Simulation summary

PET-MAD-S 1.6 (machine-learned potential) run on NaTlSe2S in Cm (remark: doubtful: it relaxed to a cell whose proportions differ from the given one's by over 8%) finished: average volume per atom = 28.6 A^3/atom
PET-OMat-S (machine-learned potential) run on anatase-type SnO2 finished: average volume per atom = 14.2 A^3/atom; vs experiment: SnO2 (P42/mnm): volume = 11.91 Å³/atom (diffraction)
HSE run on MgAg2SnTe4 in I-4 finished: average volume per atom = 33.7 A^3/atom
r²SCAN run on ZnSnTeO6 in P312 finished: average volume per atom = 11.7 A^3/atom
SevenNet-0+D3(BJ) (machine-learned potential) run on Al3NP2 in Imm2 finished: average volume per atom = 16.4 A^3/atom
HSE run on KLiBeTe2 in P3m1 finished: average volume per atom = 27.0 A^3/atom
PET-OMAD-S (machine-learned potential) run on Y2Ga2Se in C2/m finished: average volume per atom = 21.5 A^3/atom
r²SCAN run on GaTaO4 in Pnc2, no. 30 finished: average volume per atom = 10.6 A^3/atom
HSE run on Mg2GaSi in Amm2, -0.75% uniaxial strain along [100] finished: average volume per atom = 19.3 A^3/atom
mBEEF run on NbPt in P4/mmm finished: average volume per atom = 15.7 A^3/atom
GGA-PBEsol run on SrAg6F8 in R-3, no. 148 finished: average volume per atom = 15.3 A^3/atom
DFT-LDA run on MgSc2GeO6 in P-3m1, no. 164, +1.6% biaxial strain in the (0001) plane finished: average volume per atom = 11.4 A^3/atom